Simulation summary

## Al2PSb in R3m, -1.5% biaxial strain in the (10-10) plane
PBEsol results
lattice parameter c: 19.94 angstrom
crystallographic density Dx: 3.553 g/cm³
mean nearest-neighbor separation: 2.431 angstrom
shortest center-to-vertex distance in the Sb coordination polyhedron: 2.575 angstrom
first-shell Sb bond distance (max.): 2.630 angstrom
(10-10) out-of-plane strain: 1.073 %

## hexagonal AlBN₂ in P-6m2, hexagonal
PBE+D3(BJ) results
remark: doubtful
lattice parameter c: 6.827 angstrom

## tetragonal NbRb₃O₈ in I-42m, tetragonal, biaxially strained by -1.5% in the (100) plane
r2SCAN results
lattice parameter c: 7.851 angstrom
crystallographic density Dx: 4.034 g/cm³
mean nearest-neighbor separation: 1.860 angstrom
shortest center-to-vertex distance in the O coordination polyhedron: 1.496 angstrom
first-shell O bond distance (max.): 1.496 angstrom
lab value: unstrained NbRb3O8 (I-42m): a = 7.061, c = 8.063 Å (single crystal, single-crystal X-ray diffraction)

## rhombohedral Zn₄CdS₅ in R3m, rhombohedral, biaxially strained by -1.2% in the (10-10) plane
PBEsol results
lattice parameter c: 47.01 angstrom
crystallographic density Dx: 4.434 g/cm³
mean nearest-neighbor separation: 2.323 angstrom
shortest center-to-vertex distance in the Zn coordination polyhedron: 2.299 angstrom
first-shell Zn bond distance (max.): 2.341 angstrom
(10-10) out-of-plane strain: 1.118 %

## tetragonal NiRu₂ in P4/nmm, tetragonal, biaxially strained by -1% in the (100) plane
r2SCAN results
lattice parameter c: 10.69 angstrom
crystallographic density Dx: 11.58 g/cm³
mean nearest-neighbor separation: 2.539 angstrom
shortest center-to-vertex distance in the Ni coordination polyhedron: 2.445 angstrom
first-shell Ni bond distance (max.): 2.668 angstrom
(100) out-of-plane strain: 0.685 %

## Sr4HgCdGe2 in R-3m, -2% biaxial strain in the (11-20) plane
PBEsol results
lattice parameter c: 26.23 angstrom
crystallographic density Dx: 6.009 g/cm³
mean nearest-neighbor separation: 3.268 angstrom
shortest center-to-vertex distance in the Ge coordination polyhedron: 3.262 angstrom
first-shell Ge bond distance (max.): 3.366 angstrom
(11-20) out-of-plane strain: 1.025 %

## tetragonal CoFeMo₄B₄ in P4/m, tetragonal, biaxially strained by -2% in the (110) plane
PBE results
lattice parameter c: 3.119 angstrom
crystallographic density Dx: 8.851 g/cm³
mean nearest-neighbor separation: 2.102 angstrom
shortest center-to-vertex distance in the Co coordination polyhedron: 2.255 angstrom
first-shell Co bond distance (max.): 2.314 angstrom
(110) out-of-plane strain: 1.536 %

## La3In in P63/mmc, -3.6% biaxial strain in the (10-10) plane
PBEsol results
lattice parameter c: 5.359 angstrom
crystallographic density Dx: 7.417 g/cm³
mean nearest-neighbor separation: 3.212 angstrom
shortest center-to-vertex distance in the La coordination polyhedron: 3.150 angstrom
first-shell La bond distance (max.): 3.878 angstrom
(10-10) out-of-plane strain: 3.921 %